* GaGe2V (R3m, rhombohedral), external pressure of 1 GPa: DFT-LDA atomic volume 15.7 Å³ per atom
* ordered W0.75Mo0.25S2 (P-6m2, hexagonal), (0001) biaxial strain, ε = +4.5%: GFN1-xTB (tight binding) atomic volume 18.4 Å³ per atom
* ordered In0.75Ga0.25S (I422, tetragonal): PET-MAD-S 1.6 (machine-learned potential) atomic volume 24.5 Å³ per atom
* AgO (P4_2/mmc, tetragonal), (001) biaxial strain, ε = +0.8%: DFT (PBEsol) atomic volume 14.4 Å³ per atom; vs experimental value: unstrained AgO (C2/c): volume = 13.33 Å³/atom (diffraction)
* AuSn3 (Fm-3m, cubic): PET-OMAD-S (machine-learned potential) atomic volume 23.7 Å³ per atom
* NiSb4SnZr10 (I422, tetragonal): DFT (PBE) atomic volume 21.6 Å³ per atom
* Mo3ReS8 (Pmm2, orthorhombic), +1% [010] uniaxial strain: GFN1-xTB (tight binding) (remark: doubtful: it relaxed to a cell whose proportions differ from the given one's by over 8%) atomic volume 17.9 Å³ per atom
* Mo3Si5C8 (P3m1): PET-OMAD-S (machine-learned potential) atomic volume 11.2 Å³ per atom